Computed values

Crystal & Space group & Method & Remark & Atomic volume [A^3/atom] & observed \\
\hline
Ag2AlGaSSe3 & P1 & PET-OMat-S (machine-learned potential) & - & 24.5 & - \\
Fe8GaSn5Ge2 & I4/mmm & MACE-MPA-0 (machine-learned potential) & - & 14.8 & - \\
AgIn5 & P4/mmm & r2SCAN+rVV10 & - & 23.8 & - \\
Hf$_6$InGaN & F$\bar{4}$3m & r2SCAN & - & 18.8 & - \\
Sc$_2$FeIn & P4/mmm & PET-OMat-S (machine-learned potential) & - & 18.8 & - \\
Mg$_4$Pd$_5$Au & P4/mmm & r2SCAN & - & 15.8 & - \\
Lu2O2Se & P-3m1 & HSE06 & - & 16.4 & - \\
PtRh$_5$Al$_6$ & Cmmm & PBEsol & - & 13.3 & - \\
TiTaIr$_2$ & P4/mmm & r2SCAN & - & 15.3 & - \\
BaSr$_3$Ir$_8$Cu$_2$Sb$_6$ & Fmm2 & PBEsol & - & 20.7 & - \\
Rh$_4$MnNiSe$_{12}$ & P$\bar{1}$ & PBEsol & - & 18.1 & - \\
GdAgGe & P$\bar{6}$2m & r2SCAN & - & 21.1 & volume = 20.92 Å³/atom (diffraction) \\
Cu$_2$Fe$_2$Co$_2$Sn$_3$Ge & Pmm2 & r2SCAN & doubtful & 15.0 & - \\
Sn3ReSe8 & Cm & rev-vdW-DF2 & - & 25.1 & - \\
CdSe & C2 & MACE-MPA-0 (machine-learned potential) & - & 26.6 & CdSe (P63mc): volume = 28.05 Å³/atom (diffraction) \\
FePd$_2$Pt$_2$ & Cm & r2SCAN+rVV10 & - & 14.5 & - \\